How well do first-principles methods describe Cs2BaMo2O8 (R-3m)?

Formation energy. In the lab it is -3067 kJ/mol, or -2.445 eV/atom (formation enthalpy, 298.15 K, solution calorimetry). Calculations give -2.415 eV/atom with r2SCAN+U.